First-principles data

- Cu$_{4}$YBa$_{2}$O$_{8}$ (Y124): PBE+D3 isotropic shear modulus 42.8 GPa, isotropic Young's modulus 114 GPa, isotropic Poisson's ratio 0.332, elastic constant C11 258 GPa, elastic constant C12 77.7 GPa, elastic constant C13 108 GPa
- VOCl (space group Pmmn, orthorhombic): vdW-DF2 lattice constant a 3.394 Å, lattice constant b 3.819 Å, lattice constant c 8.109 Å [expt.: a = 3.295 Å (powder X-ray Rietveld refinement, on the paper's own axes)]